Simulation summary

Compound  Space group  System  Functional  Remark  Result  measured
Fe$_{2}$PtPd  P4/mmm, no. 123  (100)-plane biaxial strain: -3%  DFT (PBE)  -  density of electronic states g(E) within roughly 0.2 eV on either side of the Fermi level 0.627 states/eV per atom; mean Fermi speed 4.168 10⁵ m/s; electron spin polarization in an energy window around E$_{F}$ -49.19 %; maximum site-projected spin moment 2.893 μB  -
HfPtSe$_{4}$  P2/m, no. 10  -  PET-OMat-S+D3(BJ) (machine-learned potential)  -  lowest optical phonon frequency at Γ (imaginary shown as negative) -59.24 1/cm  -
TlVF4  C2/c  -  PBE+U  -  maximum site-projected spin moment 1.900 μB  -
SiSn  Pmma  +1.5% biaxial strain in the (001) plane, other dimensions held  PET-MAD-S 1.6 (machine-learned potential)  without LO-TO splitting  highest phonon wavenumber at q = 0 (without LO–TO splitting) 406 1/cm  -
Mn$_{2}$HgSn  Pmmm, no. 47  (100)-plane biaxial strain: +3%  DFT-LDA  -  total magnetic moment per atom 0.00 Bohr magnetons per atom  -
ordered W$_{0.5}$Mo$_{0.5}$S$_{2}$  P$\bar{6}$m2, no. 187  +2.4% uniaxial deformation along [11$\bar{2}$0]  PBE0@PBE  -  theoretical minimum vertical band gap 2.649 eV  unstrained W0.5Mo0.5S2 (alloy, P63/mmc): smallest direct gap 1.86 eV (300 K, A exciton transition energy, exciton binding not added)
AuCu$_{3}$O$_{2}$  R$\bar{3}$m, no. 166  -  HSE06 hybrid DFT  -  theoretical minimum vertical band gap 1.672 eV  -
Cd5MgTe6  C2/m  -  PET-MAD-S 1.6 (machine-learned potential)  -  E$_{f}$ -0.51 eV per atom  -
RuNiCuAl  P4mm  +1% uniaxial strain along [001]  WC  -  density of electronic states g(E) within roughly 0.2 eV on either side of the Fermi level 0.985 states/eV per atom; mean Fermi speed 2.610 10⁵ m/s; E$_{strained}$ − E$_{unstrained}$ 0.376 meV atom⁻¹; longitudinal stress in uniaxial tension (+) or compression (−) 0.992 GPa  -
Sn3TeSSe4  Cm  -  r2SCAN meta-GGA  -  m$_{e}$* 0.29 m_0  -
Ba$_{2}$ScNbO$_{6}$  P4/mmm, no. 123  +3% uniaxial deformation along [110]  r2SCAN meta-GGA  -  lattice parameter a 4.164 Å; c-axis lattice parameter 8.250 Å; theoretical density 5.908 g/cm^3; average nearest-neighbor distance ⟨d$_{NN}$⟩ 2.184 Å; smallest first-neighbour distance of scandium 2.082 Å; distance from Sc to its farthest first-shell neighbor 2.195 Å  -
ordered Sc$_{0.75}$Al$_{0.25}$N  Cmmm, no. 65  (001)-plane biaxial strain: -1.6%  HSEsol  -  theoretical band gap 1.07 eV  -
InGa7Te3Se5  P3m1  +2.25% shear strain between [11-20] and [0001]  PBE+D3(BJ)  doubtful: the gap is so narrow that the bands may be inverted  m$_{e}$* 0.07 m_0  -
L12 Pd$_{3}$Mn  Pm$\bar{3}$m, no. 221  -  r2SCAN meta-GGA  -  density of electronic states g(E) within roughly 0.2 eV on either side of the Fermi level 0.761 states/eV per atom; electron spin polarization in an energy window around E$_{F}$ -37.57 %; maximum site-projected spin moment 4.181 μB  Pd3Mn (long-period Cu3Au-type superlattice, I4/mmm): ordered moment 4.1 μB (powder, for Mn, neutron diffraction)
PdFe  Pm-3m  -  r2SCAN meta-GGA  not the ground state  V/N 14.1 Å^3/atom  -
K$_{2}$Fe$_{2}$Ta$_{4}$O$_{13}$  C2/m, no. 12  -  r2SCAN meta-GGA  -  total magnetic moment per atom 0.38 Bohr magnetons per atom  -
tetragonal WO$_{3}$  P4/nmm, no. 129  +0.75% uniaxial deformation along [001]  DFT (PBEsol)  -  lowest optical phonon frequency at Γ (imaginary shown as negative) -143.1 1/cm  -
double perovskite MgPb$_{2}$TeO$_{6}$  Fm$\bar{3}$m, no. 225  (001)-plane biaxial strain: +0.75%  r2SCAN meta-GGA  without LO-TO splitting  highest phonon wavenumber at q = 0 (without LO–TO splitting) 763 1/cm  unstrained MgPb2TeO6 (Fm-3m): highest zone-centre phonon 761 cm⁻¹ (powder, Raman)
CoNiCu  Imm2, no. 44  -  DFT (PBEsol)  -  total magnetic moment per atom 0.74 Bohr magnetons per atom  -
RuCoSnAl  P4mm, no. 99  -  DFT (PBE)  -  V/N 14.4 Å^3/atom  -
LaTi$_{3}$Si$_{4}$  Pm, no. 6  -  revPBE  -  density of electronic states g(E) within roughly 0.2 eV on either side of the Fermi level 0.572 states/eV per atom  -
CsSnI$_{2}$Br perovskite  P4/mmm, no. 123  -  r2SCAN meta-GGA  -  theoretical minimum vertical band gap 0.481 eV  CsSnI2Br (alloy, Pm-3m): band gap 1.41 eV (film, 295 K, diffuse reflectance)
Nb$_{3}$Sn  Pm$\bar{3}$m, no. 221  -  DFT (PBE)  -  V/N 18.8 Å^3/atom  Nb3Sn (Pm-3n): volume 18.64 Å³/atom (diffraction)
HP3-SiS$_{2}$  -  (001)-plane biaxial strain: -0.75%  r2SCAN meta-GGA  -  theoretical minimum vertical band gap 3.667 eV  -
KBe$_{2}$BO$_{3}$F$_{2}$  R32, no. 155  R32 phase prior to relaxation  DFT-LDA  doubtful: it includes the strain energy of another functional's geometry  structural energy difference relative to the R$\bar{3}$c form 0.04 meV atom⁻¹  -
Li$_{2}$TaNbO$_{6}$  R3, no. 146  (11$\bar{2}$0) biaxial strain, ε$_{∥}$ = +2.25%, ε$_{⊥}$ = 0  DFT (PBEsol)  -  average nearest-neighbor distance ⟨d$_{NN}$⟩ 1.939 Å; smallest first-neighbour distance of niobium 1.888 Å; distance from Nb to its farthest first-shell neighbor 2.153 Å  -
ordered Sn$_{0.1}$Si$_{0.9}$  I$\bar{4}$m2, no. 119  -  DFT (PBEsol)  -  VRH shear modulus G 55.06 GPa; modulus of elasticity (Hill average) 136.2 GPa; elastic stiffness constant C$_{11}$ 168.8 GPa; elastic stiffness constant C$_{12}$ 32.42 GPa; elastic stiffness constant C$_{13}$ 58.25 GPa  -
ZrMo$_{2}$O$_{8}$  -  freestanding sheet, isotropic in-plane strain of +1%  r2SCAN meta-GGA  -  E$_{strained}$ − E$_{unstrained}$ 1.003 meV atom⁻¹; avg. in-plane σ$_{2D}$ (tension > 0) 0.829 N/m  -
NdS  Fm-3m  +2.4% uniaxial strain along [001], other dimensions held  SCAN  -  total magnetic moment per atom 1.78 Bohr magnetons per atom  -
NaW$_{2}$O$_{4}$  Fd$\bar{3}$m, no. 227  -  DFT (PBEsol)  -  theoretical density 9.128 g/cm^3; average nearest-neighbor distance ⟨d$_{NN}$⟩ 2.060 Å; lattice parameter a 8.714 Å; average W-site bond length (6 nearest neighbors) 2.090 Å  -
tetragonal PbTiO$_{3}$  -  (001)-plane biaxial strain: +1%  PET-OMat-S (machine-learned potential)  -  E$_{strained}$ − E$_{unstrained}$ 1.407 meV atom⁻¹; mean biaxial stress (tension positive) 1.632 GPa  -
TiHfCN  P4/mmm, no. 123  -  LAK  -  V/N 11.2 Å^3/atom  -